Simulation summary

compound; space group; system; method; remark; result; experiment
Al6PAs4Sb; P3m1; -; DFT-r2SCAN; -; E_form -0.55 eV atom⁻¹; -
strontium calcium palladium oxide SrCaPd₂O₆; Amm2; -; r²SCAN+D3(BJ); -; calculated E_gap 0.97 eV; -
Mg₃ZnSeTe₃; Cm; (100)-plane biaxial strain: -0.75%; DFT-PBEsol; without LO-TO splitting; top zone-centre optical mode 291 1/cm; -
iron aluminum silicide Fe₂AlSi; P4/mmm; (100)-plane biaxial strain: -2.4%; DFT-PBEsol; -; lowest optical-branch frequency at the BZ center (negative for an imaginary mode) 228.5 1/cm; -
lanthanum nickel phosphide LaNi₂P₂; I4/mmm; 7.5 GPa; DFT (LDA); -; average DOS within approximately ±0.2 eV of the Fermi level 0.347 states/eV per atom; -
TiTaMg₂ intermetallic; P4/mmm; at the lattice parameters of TiTaIn₂; DFT-HSE06; -; net magnetization 0.38 Bohr magnetons per atom; -
zirconium monosulfide (ZrS); P4/nmm; (110)-plane biaxial strain: +1.6%; DFT-PBEsol; -; atomic volume 17.8 Å³ per atom; unstrained ZrS (P4/nmm): volume 19.88 Å³/atom (diffraction)
rock-salt strontia; -; ε_[110] = +1%, uniaxial; DD-PBE0; -; calculated direct gap E_g,dir 5.655 eV; unstrained SrO (NaCl type, Fm-3m): smallest direct gap 5.79 eV (single crystal, 2 K, direct gap at X point)
MoWAu₈ intermetallic; Cmmm; -; DFT-PBEsol; -; atomic volume 16.6 Å³ per atom; -
ScTa3Zr2; P-62m; -; optB88-vdW; doubtful: it includes the strain energy of another functional's geometry; E_form 0.22 eV atom⁻¹; -
KGa2F7; Cmmm; on the lattice of KSc2F7; DFT-HSE06; -; calculated E_gap 5.16 eV; -
La₂RhNiB₂N₂; P4̄m2; -; DFT-HSE06; -; calculated E_gap 0.00 eV; -